{"formula": "MoSe3TeW", "case": "sheet, uniaxial ε = -1.5% along the shortest lattice translation", "xc": "rev-vdW-DF2", "remark": "doubtful", "VBM depth below vacuum [eV]": 5.48}
{"formula": "wurtzite InP", "case": "-2% equibiaxial strain in (0001)", "xc": "GW (G₀W₀@PBE)", "calculated lowest direct bandgap [eV]": 1.398, "experimental value": "InP (P63mc): band gap 1.42 eV (nanostructure, 300 K, photoluminescence)"}
{"formula": "N4NbTi3", "sg": "Pm-3m", "xc": "DFT (r2SCAN)", "E_form [eV per atom]": -1.71}
{"formula": "SeTe3W2", "sg": "P-3m1", "case": "P-3m1-ordered, unlike-pair fraction 20%", "xc": "PBE+D3(BJ)", "bulk modulus K [GPa]": 51}
{"formula": "MoS2Se2W", "sg": "P-6m2", "xc": "HSEsol", "calculated energy band gap [eV]": 1.31, "experimental value": "MoS2Se2W (alloy, P63/mmc): optical gap 1.74 eV (nanostructure, UV-Vis absorbance)"}
{"formula": "GaMgO4Sc", "sg": "R3m", "case": "+3% equibiaxial strain in (0001), other strain components zero", "xc": "DFT (r2SCAN)", "average nearest-neighbor distance ⟨d_NN⟩ [Å]": 2.003, "minimum first-shell coordination distance d_min of Ga [Å]": 1.930, "longest Ga–neighbour distance in the first coordination sphere [Å]": 1.967}
{"formula": "CdMgO4Zn2", "sg": "P3m1", "xc": "SevenNet-0+D3(BJ) (machine-learned potential)", "lowest q = 0 optical phonon frequency ν_opt (minus sign if imaginary) [1/cm]": 46.87}
{"formula": "Pb2Si4C3Ge3", "sg": "P3m1", "case": "at 0.5 GPa", "xc": "DFT-PBE", "DOS near E_F (about ±0.4 eV) [states/eV per atom]": 0.218}